DFT results

compound	symmetry	case	measured	method	remark	result
PbFCl-type BaFBr	-	+2.4% uniaxial strain along [110]	unstrained BaFBr (P4/nmm): band gap 8.3 eV (excitation spectrum threshold)	PBEsol	-	computed smallest direct gap 4.712 eV
trigonal Zn2NCl	#156	+1% biaxial strain in the (0001) plane	-	LDA	-	energy relative to the unstrained cell 2.141 meV/atom; mean in-plane stress, positive in tension 2.148 GPa
monoclinic In2Sc5N7	#12	+0.8% biaxial strain in the (010) plane	-	PBEsol	-	lattice constant a 14.06 Å; lattice constant b 3.194 Å; lattice constant c 7.850 Å; density 5.611 g/cm³; mean distance to the nearest neighbour 2.237 Å; shortest distance from Sc to its first shell of neighbours 2.208 Å
monoclinic NiIrSi4	#12	-	-	PET-OMat-S (machine-learned potential)	-	energy of formation -0.44 eV per atom
monoclinic SnZrGe4Si2O16	#8	-1.6% uniaxial strain along [001]	-	rigid-ion Morse (force field)	-	energy relative to the unstrained cell 2.662 meV/atom; uniaxial stress, positive in tension -5.434 GPa
cubic TiNi4SiO8	#216	-	-	PBEsol	-	largest spin moment on one atom 1.514 μB; Poisson's ratio (Hill average) 0.352; longitudinal speed of sound in a polycrystal 7.458 km/s; transverse speed of sound in a polycrystal 3.565 km/s; elastic Debye temperature 560.5 K
tetragonal HfCeN2	#123	-	-	PET-OMat-S (machine-learned potential)	-	energy of formation -1.55 eV per atom
orthorhombic Ti2HfBa3O9	#38	+2.4% uniaxial strain along [001], other dimensions held	-	SCAN	-	computed smallest direct gap 3.399 eV
trigonal Mo2SSe3	#156	+1.5% shear strain between [1-100] and [11-20]	-	GFN1-xTB (tight binding)	-	mean electron mass 0.91 electron masses
monoclinic MoWO4	#8	at 1 GPa	-	LDA	-	hole mass (harmonic mean over directions) 0.444 m_e
hexagonal PdHf3	#194	at 5 GPa	-	optB88-vdW	-	density of states within about 0.2 eV of the Fermi level 1.047 states/eV per atom
tetragonal perovskite VPbO3	-	+2.25% biaxial strain in the (001) plane	-	CHGNet 0.3.0 (machine-learned potential)	doubtful: it relaxed to a cell whose proportions differ from the given one's by over 8%	energy relative to the unstrained cell 5.863 meV/atom; mean in-plane stress, positive in tension 2.800 GPa
AlB2-type niobium diboride	#191	+2% uniaxial strain along [0001]	-	PBEsol	-	mean transverse strain -0.499 %
trigonal Zn3MgO4	#156	+2.4% biaxial strain in the (0001) plane, other dimensions held	-	PET-OMAD-S (machine-learned potential)	-	energy relative to the unstrained cell 12.80 meV/atom; mean in-plane stress, positive in tension 6.882 GPa
rhombohedral Na3AsS3 (sodium thioarsenite)	#161	-	Na3AsS3 (P213): volume 22.45 Å³/atom (diffraction)	LDA	-	volume 20.4 Å³ per atom
trigonal YAlO3 (yttrium orthoaluminate)	#156	-	YAlO3 (perovskite, Pnma): formation enthalpy -1813.4 kJ/mol (298 K)	r2SCAN	-	energy of formation -3.32 eV per atom
hexagonal Mo3W2N5	#187	-	-	MACE-MPA-0 (machine-learned potential)	-	volume 9.9 Å³ per atom
tetragonal In2LuSi	#123	-	-	PW91	-	mean Fermi velocity 7.394 10⁵ m/s; shear modulus (Hill average) 24.98 GPa; Young's modulus (Hill average) 66.31 GPa; elastic constant C11 99.92 GPa; elastic constant C12 49.19 GPa; elastic constant C13 48.72 GPa
cubic FeRu	#221	-	-	PBE	-	net moment 1.50 μB per atom
InBNSb	P3m1	-	-	PET-OMat-S (machine-learned potential)	doubtful: it includes the strain energy of another functional's geometry	energy of formation 0.59 eV per atom
monoclinic LiRbF2	#15	+1% uniaxial strain along [100]	-	PBEsol	doubtful	hole mass (harmonic mean over directions) 6.282 m_e
SnZnTe2	P-6m2	-	-	LDA	-	volume 35.7 Å³ per atom
rhombohedral SnKS2	#166	-	a = 3.67, c = 25.61 Å (diffraction)	PBEsol	-	lattice constant a 3.940 Å; lattice constant c 22.12 Å; density 3.716 g/cm³; mean distance to the nearest neighbour 2.832 Å; shortest distance from K to its first shell of neighbours 3.158 Å; longest distance from K to its first shell of neighbours 3.158 Å
rock-salt LaP	Fm-3m	-	-	PBEsol	without LO-TO splitting	top optical phonon 169 cm⁻¹